Calculations on CsAuSe (space group Cmcm, No. 63) (+3.6% strain applied along the [100] axis) with GW (G0W0 from PBE) yield a computed direct band gap of 3.251 eV.
Calculations on GaBi3Al4O12 (space group R3, No. 146) with LDA yield a computed direct band gap of 2.560 eV.
With PBE+D3, we obtain for trigonal Se (space group P3221) (-2.4% biaxial strain in the (10-10) plane) a computed direct band gap of 0.829 eV. When unstrained Se (P3221) is measured, the smallest direct gap is 1.95 eV (at an unstated temperature).
Calculations on LaYGeI2 (space group R3m, No. 160) (+3% isotropic strain within the (0001) plane) with PBE+D3(BJ) yield a computed direct band gap of 0.615 eV.